At the HSE06 level, LaGaGeO5 (Pbam) shows a calculated band gap of 4.54 eV. According to r2SCAN+U+rVV10, monoclinic Li2CuO3 (C2/m) has a calculated band gap of 0.00 eV. At the HSE06 level, monoclinic Li5Ni4AlTi2O12 (C2) shows a calculated band gap of 4.16 eV. At the r2SCANh level, trigonal CuScS2 (P3m1) shows a calculated band gap of 1.77 eV. Measurements on it find a band gap of 2.05 eV (powder, diffuse reflection spectroscopy). At the DD-RSH-CAM with spin-orbit coupling level, TiSn4S6 (Cc) shows a calculated band gap of 2.27 eV. According to HSE06, Na2LaAg(BO3)2 (P21/c) has a calculated band gap of 4.59 eV. At the G0W0 with spin-orbit coupling level, rhombohedral Zn4AlSbTe4 (R3m) shows a calculated band gap of 2.06 eV. According to HSE06, monoclinic RhSiSe (P21/c) has a calculated band gap of 1.13 eV. At the PBE0 level, tetragonal strontium peroxide (I4/mmm) shows a calculated band gap of 5.35 eV. According to HSE06, BaPbZrPoO6 (C2/c) has a calculated band gap of 3.17 eV. At the r²SCAN level, SrNbO3 (I4/mcm) shows a calculated band gap of 0.00 eV. At the HSE06 level, monoclinic Lu4HfGe2O12 (Cm) shows a calculated band gap of 5.89 eV. At the DD-r2SCANH with spin-orbit coupling level, ZnBe3Se4 (P-43m) shows a calculated band gap of 3.93 eV. At the GW (G0W0@r2SCAN) level, calcium metaborate(II) shows a calculated band gap of 9.19 eV. At the HSE06 level, Sr4Dy4AgCu2AuTe6Se6 (Pm) (remark: 4f levels left out) shows a calculated band gap of 1.09 eV. According to HSE06, cubic Cd4SeS3 (P-43m) has a calculated band gap of 1.94 eV.